First-principles data

According to r2SCAN, orthorhombic cobalt scandium chromium oxide (CoScCrO4) (space group No. 74) has a G of 74 GPa and a modulus of elasticity in tension of 195 GPa. At the r2SCAN+U level, triclinic Cu5AuGe5BO18 (space group No. 1) shows an energy by which FM order is favored over the best competing order of -20 meV per magnetic atom. At the r2SCAN level, tetragonal CsLaIr4Ge2Si2 (space group No. 99) shows a bulk modulus B of 71 GPa. According to r2SCAN, orthorhombic bismuth magnesium sulfide (Bi2MgS4) (space group No. 62) has a G of 16 GPa and a modulus of elasticity in tension of 43 GPa. According to r2SCAN, a (101) slab of tetragonal lithium zinc sulfide (Li4Zn3S5) (space group No. 119) has a surface formation energy of 0.46 J/m2. According to r2SCAN+rVV10, rhombohedral potassium lanthanum telluride (KLa3Te4) (space group No. 166) has a formation energy per atom of -1.79 eV per atom. At the HSE06+D3 level, LiMg2InTe4 (space group I-4) shows an average volume per atom of 31.5 A^3/atom. Measurements on BeAl2O4 (Pnma) find a shear modulus of 160 GPa (single crystal, aggregate average of measured single-crystal elastic constants) and a Young's modulus of 446 GPa. According to r2SCAN, orthorhombic beryllium aluminum oxide (BeAl2O4) (space group No. 74) has a G of 156 GPa and a modulus of elasticity in tension of 379 GPa. According to HSE06, as a correction to r2SCAN+rVV10, monoclinic PuB2O6(001) surface (space group No. 15) has an ionization potential from the HSE06 hybrid functional of 8.96 eV and a depth of the HSE06 conduction band edge below the vacuum level at the most stable surface of 5.37 eV. According to r2SCAN0, monoclinic LiSr15(O2)16 (space group No. 8) has a calculated energy band gap of 2.98 eV. According to r2SCAN+rVV10, Lu2Si2O7 (space group C2/m) has a formation energy per atom of -3.52 eV per atom. According to evGW0, monoclinic strontium calcium beryllium oxide (SrCaBe2O4) (space group No. 7) has a calculated energy band gap of 7.83 eV. According to PBEsol, orthorhombic cesium ruthenium rhodium antimonide (Cs2RuRh3Sb4) (space group No. 21) has a calculated energy band gap of 0.00 eV. According to r2SCAN+U, tetragonal CoGeTeO6 (space group No. 113) has a crystallographic density Dx of 6.23 g cm⁻³ and a DOS at EF of 0.058 per eV per atom. At the r2SCAN level, ScRh2Sb (space group I4/mmm) shows a net magnetic moment μ of 0.00 μB per atom. According to r2SCAN+rVV10, a (110) slab of tetragonal hafnium telluride (HfTe) (space group No. 109) has a work function of 3.55 eV. When WO3 (P21/c) is measured, the bulk modulus is 27 GPa. At the r2SCAN level, rhombohedral tungsten oxide (WO3) (space group No. 161) shows a bulk modulus B of 40 GPa. As measured, Pt5Ga3 (Cmmm) has a volume of 14.74 Å³/atom (diffraction). At the r2SCAN level, orthorhombic intermetallic Pt5Ga3 (space group No. 47) shows an average volume per atom of 14.9 A^3/atom. According to r2SCAN+rVV10, SrMgTe2 (space group P2/m) has a bulk modulus B of 30 GPa. According to r2SCAN, a (0001) slab of hexagonal copper selenide (Cu4Se3) (space group No. 176) has a work function of 5.24 eV. At the r2SCAN level, Co3Rh4Ge (space group I4/mmm) shows a bulk modulus B of 218 GPa. At the r2SCAN level, trigonal Li2YON (space group No. 156) shows a crystallographic density Dx of 3.98 g cm⁻³ and an energy of cohesion of 4.88 eV per atom. According to r2SCAN, a (20-23) slab of hexagonal calcium selenide (CaSe) (space group No. 194) has a surface formation energy of 0.71 J/m2. At the BEEF-vdW level, cubic zirconium nitride (Zr26N27) (space group No. 225) (compare: mixture) shows a formation energy calculated with the BEEF-vdW functional of -1.649 eV per atom, a BEEF-vdW ensemble standard deviation of the formation energy of 0.237 eV per atom, an ensemble spread of the energy of decomposition into competing phases of 9 meV atom⁻¹ and a fraction of the ensemble in which it is lower in energy than the mixture of competing phases of 41 %. According to r2SCAN, SrAg2SiTe4 (space group I-42m) has an average volume per atom of 31.1 A^3/atom. According to r2SCANh, triclinic BeIn7V7O28(SO4) (space group No. 1) has a crystallographic density Dx of 4.55 g cm⁻³ and a formation energy ΔEcp relative to the most competing phases of 37 meV atom⁻¹. At the r2SCAN+rVV10 level, cubic intermetallic RhCuAl2(110) surface (space group No. 225) shows a surface formation energy of 1.71 J/m2. According to r2SCAN, tetragonal Bi4TiSi2O12 (space group No. 122) has a calculated smallest direct gap of 4.31 eV. At the r2SCAN+rVV10 level, cubic intermetallic Sr4Bi3 (space group No. 220) shows a bulk modulus B of 33 GPa. At the r2SCAN+U level, tetragonal manganese titanium oxide (MnTi2O6) (space group No. 136) shows a crystallographic density Dx of 4.52 g cm⁻³ and a formation energy ΔEcp relative to the most competing phases of 17 meV atom⁻¹. At the r2SCAN+rVV10 level, Pb4CdTe5 (space group I4/m) shows a crystallographic density Dx of 7.98 g cm⁻³, a formation energy ΔEcp relative to the most competing phases of 34 meV atom⁻¹ and an energy of cohesion of 3.09 eV per atom. According to r2SCAN, monoclinic LiP3H2 (space group No. 7) has a net magnetic moment μ of 0.00 μB per atom.